In2GaPSb2 (I-4m2), uniaxially strained by +2% along [001], zero transverse strain | revTPSS | energy difference ΔE with respect to the unstrained lattice: 2.126 meV atom⁻¹ | uniaxial stress σ (positive in tension): 1.465 GPa
4H-gallium selenide | PBE+D3(BJ) | calculated band gap: 0.82 eV [experiment: GaSe (P63mc): band gap = 2.3 eV (film, 3 layers, 77 K, scanning tunnelling spectroscopy)]
Pb5SnS4Se2 (P1), +1% biaxial strain parallel to (001) | PBEsol | lattice parameter a: 4.243 Å | b: 8.488 Å | lattice parameter c: 9.395 Å | density: 7.467 g/cm^3 | mean nearest-neighbour distance: 2.912 Å | ε⊥ (normal to the (001) plane): -0.168 %
NaHgVO4 (Cmcm) | PBE+U | magnetic moment: 0.00 μB per atom
fcc copper | SevenNet-l3i5 (machine-learned potential) | isotropic aggregate VP: 4.832 km/s | polycrystalline transverse sound velocity: 2.120 km/s | Debye temperature ΘD from the average sound velocity: 313.1 K [experiment: longitudinal speed of sound = 4600 m/s (293 K), transverse speed of sound = 2.325 km/s (298 K, annealed), Debye temperature = 315 K (fcc, mean value)]
Sr2TiPbO6 (P4/mmm) | PBE | softest optical mode frequency at q = 0 (negative if unstable): -259.9 cm^-1
InS (indium monosulfide), 2D sheet | WC | calculated direct band gap: 2.046 eV
Sn3S4Se2 (P3m1), +1.2% biaxial strain parallel to (0001) | PBE+D3(BJ) | lattice parameter a: 3.765 Å | lattice parameter c: 17.37 Å | density: 5.002 g/cm^3 | mean nearest-neighbour distance: 2.632 Å | distance from sulfur to the closest atom in its first coordination shell: 2.606 Å | longest center-to-vertex distance in the S coordination polyhedron: 2.616 Å
MoSTe, 2D sheet, -1% uniaxial strain along the shortest lattice vector | HSE06@PBE (remark: doubtful) | electron affinity (EA): 4.47 eV
rock-salt manganese sulfide, +2.4% biaxial strain parallel to (001) | rev-vdW-DF2 (remark: not the ground state) | magnetic moment: 2.19 μB per atom
TaTiAl6 (P-6m2) | PBEsol | N(E) within ~0.2 eV of EF: 0.603 states/eV per atom
Pb2Ti2P3Cl3 (P-6m2) | PBE | lattice parameter a: 6.363 Å | lattice parameter c: 6.074 Å | density: 5.530 g/cm^3 | mean nearest-neighbour distance: 2.642 Å
MnFePdNi5 (Amm2), ε_[010] = -2.4%, uniaxial | PBE | longest center-to-vertex distance in the Fe coordination polyhedron: 2.640 Å | avg. transverse strain εT: 0.923 %
Cd2ZnS2Se (I-4m2), -1% biaxial strain parallel to (001) | Stillinger-Weber (force field) | average volume per atom: 23.6 Å³/atom
GePb5C5Sn (Cm), +3% biaxial strain parallel to (001) | PET-OMAD-S (machine-learned potential) | energy difference ΔE with respect to the unstrained lattice: 18.29 meV atom⁻¹ | average in-plane stress (tensile positive): 4.790 GPa
InSe (Pnnm) | PBE (remark: doubtful: it relaxed to a cell whose proportions differ from the given one's by over 8%) | average volume per atom: 28.4 Å³/atom
HfGa (P-6m2) | PBEsol | average volume per atom: 18.7 Å³/atom [experiment: HfGa (Pbcm): volume = 18.35 Å³/atom (diffraction)]
ordered Mg0.2Zn0.8O (P3m1) | HSE06@PBE | calculated band gap: 2.77 eV [experiment: Mg0.2Zn0.8O (alloy, wurtzite, P63mc): optical gap = 3.75 eV (film, 300 K, nominal composition, Mg fraction 0.1725 by EDX, Tauc plot of absorption)]
NaLi7O4 (Cm) | SevenNet-l3i5+D3(BJ) (machine-learned potential) | average volume per atom: 8.6 Å³/atom
K3TaO8 (I-42m), -0.75% biaxial strain parallel to (001) | PBEsol | energy difference ΔE with respect to the unstrained lattice: 0.536 meV atom⁻¹ | average in-plane stress (tensile positive): -0.782 GPa
Pb2BiTaO6 (Pmm2) | PBE | electron effective mass: 0.55 mₑ
ScGa2AlSe6 (R3) | PBEsol | formation energy: -0.79 eV atom⁻¹
ordered AlP0.25As0.75 (R3m) | LDA | softest optical mode frequency at q = 0 (negative if unstable): 60.04 cm^-1
4H-ZnS (P63mc) | PBE | average volume per atom: 20.1 Å³/atom [experiment: volume = 19.81 Å³/atom (4-layer polytype, diffraction)]
WS2 (P63/mmc), +1.2% biaxial strain in the (0001) plane | PBE+D3(BJ) | static relative permittivity: 11.8
LiPdCu (Imma) | PBE | N(E) within ~0.2 eV of EF: 0.343 states/eV per atom
Ba3ZrSn2O9 (P4/mmm) | PBE | calculated band gap: 0.78 eV
HfTa2MoC4 (R3m) | PET-MAD-S 1.6 (machine-learned potential) | average volume per atom: 11.2 Å³/atom
ordered Mg0.6Cd0.4O (I4/mmm), -1.2% biaxial strain parallel to (100) | LAK | electron effective mass: 0.28 mₑ
MoSe2 (molybdenum diselenide), 2D sheet, under an in-plane biaxial strain of +0.5% | GFN1-xTB (tight binding) | energy difference ΔE with respect to the unstrained lattice: 0.482 meV atom⁻¹ | mean in-plane stress (σxx + σyy)/2 (negative in compression): 0.467 N/m
hcp magnesium, +3% (10-10) biaxial strain, out-of-plane dimension fixed | MEAM (force field) | energy difference ΔE with respect to the unstrained lattice: 10.40 meV atom⁻¹ | average in-plane stress (tensile positive): 2.221 GPa
SbTe (P-3m1) | LDA | GH: 29.07 GPa | Hill-averaged Young's modulus: 71.83 GPa | second-order elastic constant C11: 89.58 GPa | second-order elastic constant C12: 23.70 GPa | second-order elastic constant C13: 31.42 GPa | second-order elastic constant C33: 59.52 GPa